First-principles data

DFT-PBEsol predicts that Pt<sub>3</sub>Co<sub>3</sub>Mo<sub>4</sub> in P3m1 (cell parameters taken from Mo<sub>4</sub>Co<sub>3</sub>Ni<sub>3</sub>) has a magnetization M of 0.35 μ_B/atom.
DFT (LDA) predicts that Pt<sub>12</sub>Mo in Im-3 has a DOS within ~0.4 eV of E<sub>F</sub> of 1.143 states/eV per atom.
MN15-L gives Mn<sub>2</sub>Fe<sub>3</sub> in I4/mmm a DOS within ~0.2 eV of E<sub>F</sub> of 0.987 states/eV per atom, a spin polarization P close to the Fermi level of -49.14 % and a maximum site-projected spin moment of 3.340 μ_B.
WC predicts that delta-VPO<sub>5</sub> (-1% uniaxial deformation along [001]) has an average volume per atom of 12.4 Å³/atom. When unstrained VPO5 (Pnma) is measured, the volume is 11.87 Å³/atom (diffraction).
DFT-PBEsol gives In<sub>2</sub>NiIr<sub>2</sub>Zr<sub>3</sub>Mg in Amm2 a DOS within ~0.2 eV of E<sub>F</sub> of 0.624 states/eV per atom.
DFT-PBEsol gives AlNi<sub>2</sub>Pt<sub>3</sub> in Cmmm (remark: without LO-TO splitting) a highest-frequency Γ mode without LO–TO splitting of 337 cm⁻¹.
SevenNet-0 (machine-learned potential) predicts that Sc2Sn2O7 in C2/m has a bulk modulus K of 111 GPa.
MACE-MPA-0 (machine-learned potential) gives AuSbO<sub>2</sub> in R-3m (biaxial ε<sub>∥</sub> = -1%, (0001) plane) an average volume per atom of 17.5 Å³/atom.